Crystal & Space group & Case & measured & Theory & Remark & Result \\
\hline
KNa3I4 & Pm-3m & - & - & PBEsol & - & computed band gap 3.44 eV \\
cubic AsB & F$\bar{4}$3m & +3% uniaxial strain along [111] & - & SCAN & - & mean electron mass 0.31 m_e \\
tetragonal ordered Sc$_{0.5}$In$_{0.5}$N & P4/mmm & +3.6% shear strain between [001] and [110] & - & PBE & - & computed smallest direct gap 0.632 eV \\
tetragonal Nb$_3$W & P4/mmm & - & - & PBEsol & - & elastic constant C13 159.5 GPa; elastic constant C33 309.3 GPa; elastic constant C44 32.82 GPa; Drude plasma energy (mean over directions) 8.305 eV; Drude plasma energy (in the basal plane) 8.326 eV; Drude plasma energy (along c) 8.263 eV \\
Ti2CGe MAX phase & P63/mmc & - & density 5.64 g/cm³ (H-phase, X-ray density, X-ray diffraction), a = 3.07, c = 12.93 Å (MAX phase) & PBEsol & - & density 5.761 g/cm³; mean distance to the nearest neighbour 2.258 Å; lattice constant a 3.055 Å; lattice constant c 12.86 Å; mean distance from the Ge site to its 12 nearest neighbours 2.886 Å \\
tetragonal AgCo$_2$W & P4/mmm & - & - & r²SCAN & without LO-TO splitting & top optical phonon 274 cm-1 \\
rock-salt BaS & Fm-3m & - & band gap 3.81 eV (NaCl type, single crystal, 2 K, indirect, X conduction band to Γ valence band) & GW (G0W0 from PBE) & - & computed band gap 3.51 eV \\
vacancy-ordered double perovskite Cl$_6$Cs$_2$Ge & - & on the lattice of Cs2SnCl6 & - & GLLB-SC & - & computed smallest direct gap 4.363 eV \\
BaCu2Se2 & I4/mmm & -1.5% biaxial strain in the (001) plane, other dimensions held & - & r²SCAN & - & energy relative to the unstrained cell 4.716 meV/atom; mean in-plane stress, positive in tension -2.267 GPa \\
normal spinel Mg$_2$O$_4$Sn & Fd$\bar{3}$m & - & - & PBEsol & - & mean electron mass 0.26 m_e \\
PtAl & I41/amd & - & - & r²SCAN & - & volume 14.5 Å³/atom \\
cubic ordered LiI$_{0.875}$Cl$_{0.125}$ & Fm$\bar{3}$m & - & - & SevenNet-0 (machine-learned potential) & - & volume 26.2 Å³/atom \\
cubic Ca$_3$GeN & Pm$\bar{3}$m & - & - & PET-OMAD-S (machine-learned potential) & - & bulk modulus 58 GPa \\
rhombohedral ordered Sc$_{0.5}$Al$_{0.5}$N & R$\bar{3}$m & -0.8% biaxial strain in the (0001) plane & - & PBEsol & - & volume 9.6 Å³/atom \\
tetragonal GaN$_2$Y & P$\bar{4}$m2 & - & - & PET-OMat-S (machine-learned potential) & - & shear modulus (Hill average) 34.48 GPa; Young's modulus (Hill average) 94.36 GPa; elastic constant C11 211.6 GPa; elastic constant C12 52.48 GPa; elastic constant C13 98.03 GPa; elastic constant C33 156.1 GPa \\
rhombohedral CMoW & R3m & - & - & SevenNet-l3i5 (machine-learned potential) & - & energy of formation -0.05 eV/atom \\
Ge & - & - & Poisson's ratio 0.27 (298 K), Knoop hardness 780 kgf/mm² (diamond, 300 K), longitudinal speed of sound 5.41 km/s, transverse speed of sound 3.1 km/s (293 K), Debye temperature 360 K (diamond, mean value) & PBEsol & - & Poisson's ratio (Hill average) 0.212; Vickers hardness (empirical estimate) 7.235 GPa; longitudinal speed of sound in a polycrystal 4.985 km/s; transverse speed of sound in a polycrystal 3.012 km/s; elastic Debye temperature 349.4 K \\
Pd & - & - & volume 14.75 Å³/atom (diffraction) & PBE & - & volume 15.4 Å³/atom \\
tetragonal HfN$_4$Ti$_2$Zr & I$\bar{4}$m2 & - & - & r²SCAN & - & bulk modulus 275 GPa \\
Heusler ScPd2Al & Fm-3m & on the lattice of ScPd2Ga & - & AM05 & - & density of states within about 0.2 eV of the Fermi level 0.475 states/eV per atom; mean Fermi velocity 6.326 10⁵ m/s \\
CO$_2$-V & - & - & CO2 (solid, Pa-3): Young's modulus 13.12 GPa (80 K) & PBEsol & - & shear modulus (Hill average) 125.1 GPa; Young's modulus (Hill average) 292.2 GPa; elastic constant C11 308.2 GPa; elastic constant C12 -20.71 GPa; elastic constant C13 121.8 GPa \\
Nb & - & -3% uniaxial strain along [110], other dimensions held & unstrained Nb (Im-3m): band gap 0 eV (a metal, no gap) & PBE & - & computed band gap 0.00 eV \\
trigonal AgAl & P$\bar{3}$m1 & - & - & PBEsol & - & density of states within about 0.2 eV of the Fermi level 0.303 states/eV per atom; shear modulus (Hill average) 25.21 GPa; Young's modulus (Hill average) 69.85 GPa; elastic constant C11 142.6 GPa; elastic constant C12 80.05 GPa; elastic constant C13 77.25 GPa \\
cubic Au$_5$Ca & F$\bar{4}$3m & - & - & SCAN & doubtful: it includes the strain energy of another functional's geometry & energy of formation -0.50 eV/atom \\